Benchmark for C5H15B10IO2 (P-1)

Volume: measured: 10.59 Å³/atom (173 K, diffraction) | calculated: r²SCAN+rVV10 10.04 Å³/atom